Computed values

crystal  space group  case  theory  remark  result  measured
Bi2MgTiO6  #146  -  MPB, on r2SCAN with the gap of HSE06  -  smallest distance between the centers of two waveguides for 450 nm light 535 nm  -
Zn3P2  Ia-3  -  r²SCAN  -  net magnetic moment μ 0.00 μB per atom  -
NaCaTi2W2Co4GeAs5  #6  -  HSE  -  calculated band gap Eg 0.80 eV  -
Gd3ScO6  Cmc21  -  r²SCAN  -  E_form -3.71 eV/atom  -
ZrSn2O6  #65  -  r²SCAN  -  net magnetic moment μ 0.00 μB per atom  -
Mg6Ti3O5N4  P-3m1  -  r²SCAN  -  reflectance difference between polarizations at 555 nm 2 points  -
Be2SiS4  #4  temperature: 300  r2SCAN+rVV10  -  r2SCAN-BTE phonon thermal conductivity at 300 K, maximised over all directions 20.93 W/m·K; mean κ_lat at 300 K with no phonon–isotope scattering (r2SCAN phonon BTE) 14.86 W/m·K; relative weight of four-phonon processes in the scattering of heat-conducting phonons at 300 K (r2SCAN Boltzmann transport) 5.4 %; thermal-conductivity-weighted median phonon mean free path at 300 K from r2SCAN BTE calculations 102.2 nm; lattice thermal conductivity κa at 300 K from r2SCAN BTE calculations 13.06 W/m·K; component of the lattice thermal conductivity tensor along b at 300 K (DFT-r2SCAN, BTE) 20.93 W/m·K  -
TlPb6MnFeSi6O21  R-3  -  r²SCAN  -  E_form -2.20 eV/atom  -
Bi2CdI2  R-3m  -  r2SCAN+D4  -  calculated minimum direct energy gap 0.47 eV  -
SrB2O4  #60  -  r²SCAN  -  high-frequency dielectric constant 2.64; lowest zone-center optical phonon frequency 52 1/cm; frequency of the highest optical mode at the Γ point (LO–TO splitting included) 1587 1/cm  -
CaAlON  #156  temperature: 300  Boltzmann equation in PET-MAD, on a structure that the potential relaxed and DFT didn't  -  isotropic average of the lattice thermal conductivity κl at 300 K from MLP-based BTE calculations 30.71 W/m·K; lattice contribution to the thermal conductivity at 300 K, maximum over all directions (Boltzmann transport, machine-learnt potential) 31.66 W/m·K; min. principal κL (300 K, BTE, MLIP) 28.79 W/m·K; highest-to-lowest directional ratio of lattice thermal conductivity κl at 300 K obtained by solving the BTE with a machine learning potential (MLP) 1.10; isotropic average of κl at 300 K in the absence of isotopic disorder (MLFF-based Boltzmann transport calculation) 31.20 W/m·K; MLIP-BTE average phonon linewidth normalized by frequency at 300 K 0.90 %  -
Ca2Zn17  #166  -  r2SCAN, from the optical spectrum  -  Drude plasma energy ħω_p 4.90 eV  -
Sc3S4  I4/mmm  temperature: 300  r2SCAN+rVV10  without scattering by electrons; metallic, and in good metals electrons carry most of the heat; the lattice part leaves out scattering by electrons, so may be too high  r2SCAN-BTE phonon thermal conductivity at 300 K, maximised over all directions 17.52 W/m·K; mean κ_lat at 300 K with no phonon–isotope scattering (r2SCAN phonon BTE) 16.57 W/m·K; lattice thermal conductivity κa at 300 K from r2SCAN BTE calculations 17.52 W/m·K; component of the lattice thermal conductivity tensor along b at 300 K (DFT-r2SCAN, BTE) 17.52 W/m·K; r2SCAN BTE lattice thermal conductivity along c at 300 K 14.26 W/m·K  -
Li3CuO2F2  C2/m  -  r2SCAN+rVV10  -  cell volume per atom 8.5 A^3/atom  -
2H-WSe2  #194  -  r2SCAN+rVV10  -  lattice thermal conductivity κa at 300 K from r2SCAN BTE calculations 57.50 W/m·K; component of the lattice thermal conductivity tensor along b at 300 K (DFT-r2SCAN, BTE) 57.50 W/m·K; r2SCAN BTE lattice thermal conductivity along c at 300 K 2.72 W/m·K; thermal-conductivity-weighted median phonon mean free path at 300 K from r2SCAN BTE calculations 151.0 nm; mean κ_lat at 300 K with no phonon–isotope scattering (r2SCAN phonon BTE) 42.24 W/m·K; relative weight of four-phonon processes in the scattering of heat-conducting phonons at 300 K (r2SCAN Boltzmann transport) 2.0 %  thermal conductivity 40 W/(m K) (in the basal plane, 295 K, time-domain thermoreflectance), thermal conductivity 2.2 W/(m K) (along c, 295 K, time-domain thermoreflectance)
Li2Nb4O11  R3c  -  HSE  -  high-frequency dielectric constant 4.81; lowest zone-center optical phonon frequency 32 1/cm; frequency of the highest optical mode at the Γ point (LO–TO splitting included) 913 1/cm  -